According to r²SCAN, Y2RuO6 [P2/c] has a theoretical least direct gap of 0.76 eV.
According to r2SCAN+rVV10, MoTl$_2$Se$_4$ [Pnma] has a theoretical least direct gap of 1.33 eV.
According to r2SCAN+U, AgNiFe9F30 [P-1] has a theoretical least direct gap of 2.64 eV.
At the HSE06 level, GeWO4 [Pnna] shows a theoretical least direct gap of 2.23 eV and a theoretical band gap with spin-orbit coupling of 2.16 eV.
According to r²SCAN, Sr3Au2O4 [P21/c] has a theoretical least direct gap of 2.32 eV.
According to HSE06, vanadia (V$_2$O$_5$) [Cm] has a theoretical least direct gap of 1.94 eV. Measurements on V2O5 (Pmmn) find a smallest direct gap of 2.3 eV (powder, diffuse reflectance).
At the HSE06 level, TlAgF4 [I41/a] shows a theoretical least direct gap of 0.79 eV and a theoretical band gap with spin-orbit coupling of 0.71 eV.
At the r²SCAN level, Zn$_2$BaS$_3$ [Pca2$_1$] shows a theoretical least direct gap of 1.48 eV.